CdMg3O4 (No. 221)
functional: GLLB-SC
remark: doubtful
hole effective mass (harmonic mean over directions): 0.778 m_e

GaP (P63/mmc)
functional: GFN1-xTB (tight binding)
energy relative to wurtzite: 397.9 meV atom⁻¹

Cr2ZnSe4 (No. 227)
functional: GGA-PBE
highest spin moment of any atom: 3.273 μ_B
experiment: ordered moment 3.04 μB (for Cr, at 1.5 K, by neutron diffraction, on a powder)

Al4TeSeP2 (No. 42), at a pressure of 3 GPa
functional: GGA-PBEsol
atomic volume: 19.3 Å³/atom

RbKAu2 (Fm-3m), at 2 GPa
functional: LDA (VWN)
calculated bandgap: 0.00 eV

GaInNiLa (No. 65)
functional: MACE-MPA-0 (machine-learned potential)
lowest optical phonon frequency at Γ (imaginary shown as negative): 57.60 cm^-1

ZrN (No. 194), +0.5% uniaxial strain parallel to [0001]
functional: r²SCAN
lattice parameter a: 3.184 Å
unit-cell parameter c: 5.516 Å
theoretical density: 7.216 g/cc
average distance from each atom to its closest neighbor: 2.298 Å
distance from nitrogen to the closest atom in its first coordination shell: 2.298 Å
longest N bond length in the first coordination shell: 2.298 Å
experiment: unstrained ZrN (NaCl type, Fm-3m): density 7.349 g/cm³ (X-ray density)

rock-salt AlP (Fm-3m)
functional: revPBE+D3(BJ)
near-Fermi-level density of states (DOS, window half-width ≈ 0.2 eV): 0.301 states/eV per atom
mean Fermi velocity ⟨v_F⟩: 6.632 10⁵ m/s
VRH shear modulus G: 63.99 GPa
Young's modulus E in the Hill approximation: 162.4 GPa
elastic constant C11: 243.1 GPa
elastic constant C12: 54.47 GPa

PbSi2N4 (No. 122)
functional: PET-OMat-S (machine-learned potential)
ΔH_f: -0.31 eV atom⁻¹

CoPt2Ni (Cmmm), -1% biaxial strain in the (010) plane
functional: DFT-LDA
magnetic moment per atom: 0.78 μ_B/atom

Ga2InN3 (No. 8), -3% uniaxial strain parallel to [010]
functional: GGA-PBEsol
strain-induced change in total energy: 8.493 meV atom⁻¹
σ_uniaxial (tensile > 0): -7.190 GPa

Sn4In (No. 68)
functional: DFT-LDA
theoretical density: 7.303 g/cc
average distance from each atom to its closest neighbor: 2.955 Å
lattice parameter a: 6.443 Å
lattice parameter b: 12.26 Å
unit-cell parameter c: 6.791 Å
average distance from the In site to its 8 nearest neighbors: 3.068 Å

HfZn2GeO6 (No. 146)
functional: GGA-PBE
atomic volume: 10.9 Å³/atom

ScInN2 (R-3m), at 4 GPa
functional: GGA-PBEsol
remark: without LO-TO splitting
highest optical phonon frequency at Γ: 596 cm^-1

In5P2As3 (No. 160)
functional: PET-MAD-S 1.6 (machine-learned potential)
atomic volume: 27.3 Å³/atom

Al3YLa2O9 (No. 65), (001) in-plane biaxial strain of +1%
functional: GGA-PBE
m_e*: 0.54 m_e

CuSbF4 (R-3m)
functional: HSE03
calculated bandgap: 2.37 eV

Al3Se2S, free-standing 2D crystal
functional: r²SCAN
valence band maximum below the vacuum level: 6.13 eV

Ru4PdNi3Si4 (Pm), +0.5% uniaxial strain along [010]
functional: r²SCAN
lattice parameter a: 5.225 Å
lattice parameter b: 3.950 Å
unit-cell parameter c: 7.235 Å
theoretical density: 8.916 g/cc
average distance from each atom to its closest neighbor: 2.362 Å
distance from ruthenium to the closest atom in its first coordination shell: 2.320 Å

Mo3Ti2ZrN6 (No. 156)
functional: BLYP
remark: doubtful: it includes the strain energy of another functional's geometry
ΔH_f: -0.83 eV atom⁻¹

zinc-blende GaAs (F-43m)
functional: GGA-PBE
atomic volume: 23.7 Å³/atom
experiment: volume 22.59 Å³/atom (diffraction)

wurtzite AlN
functional: PBE+D3(BJ)
calculated minimum vertical band gap: 4.239 eV
experiment: band gap 6.28 eV (wurtzite, 300 K)

Mn3CdSe4 (No. 156), (0001) in-plane biaxial strain of +0.8%
functional: GGA-PBE
lattice parameter a: 4.288 Å
unit-cell parameter c: 13.61 Å
theoretical density: 4.546 g/cc
average distance from each atom to its closest neighbor: 2.579 Å
distance from selenium to the closest atom in its first coordination shell: 2.549 Å
longest Se bond length in the first coordination shell: 2.686 Å

BiTe (No. 225), (110) in-plane biaxial strain of +0.5%
functional: PW91
near-Fermi-level density of states (DOS, window half-width ≈ 0.2 eV): 0.835 states/eV per atom